DFT-PBE gives TiHf3O8 (space group No. 123) a volume of 10.7 Å³/atom.
DFT (LDA) predicts that Ti3NbC4 (space group No. 166) has a volume of 10.0 Å³/atom.
DFT-PBEsol gives Pb2TiTaO6 (space group Fm-3m) (at 4 GPa) a volume of 12.4 Å³/atom.
PET-MAD-S 1.6 (machine-learned potential) predicts that Mo4Cr4CN7 (space group P3m1) has a volume of 9.1 Å³/atom.
In experiments on Zr3N4 (I-43d), the volume is 10.94 Å³/atom (diffraction). DFT (LDA) gives Zr3N4 (trizirconium tetranitride) (space group No. 227) a volume of 13.0 Å³/atom.
DFT (LDA) gives Zr2PbSnO6 (space group No. 25) a volume of 14.0 Å³/atom.
DFT-PBEsol gives Mg3ZnS4 (space group P-6m2) a volume of 20.4 Å³/atom.
PET-OMat-S (machine-learned potential) gives MgSnCdO3 (space group No. 25) (pressurized to 12 GPa) a volume of 12.4 Å³/atom.
GFN1-xTB (tight binding) predicts that Ga5InN6 (space group No. 8) has a volume of 13.6 Å³/atom.
DFT-PBEsol gives Ga2PAs (space group P3m1) a volume of 21.4 Å³/atom.
Experiment gives ZrSiS (P4/nmm) at ambient pressure a volume of 16.86 Å³/atom (diffraction). DFT (LDA) predicts that ZrSiS (zirconium silicon sulfide) (space group No. 129) (pressurized to 6 GPa) has a volume of 15.6 Å³/atom.
DFT (r2SCAN) predicts that Mg3Zn2Cd3Se8 (space group Pm) has a volume of 26.3 Å³/atom.
Measurements on unstrained PbFCl (P4/nmm) find a volume of 20.40 Å³/atom (diffraction). SevenNet-l3i5 (machine-learned potential) predicts that matlockite (PbFCl) (biaxially strained by +1.5% in the (001) plane) has a volume of 21.3 Å³/atom.
PET-OMAD-S (machine-learned potential) predicts that GaInAs2 (space group No. 156) has a volume of 25.5 Å³/atom.
GFN1-xTB (tight binding) predicts that CuPt-type GaInP2 (biaxially strained by +3% in the (0001) plane) has a volume of 25.1 Å³/atom.
DFT-PBE gives TiZr2O6 (space group No. 164) a volume of 10.6 Å³/atom.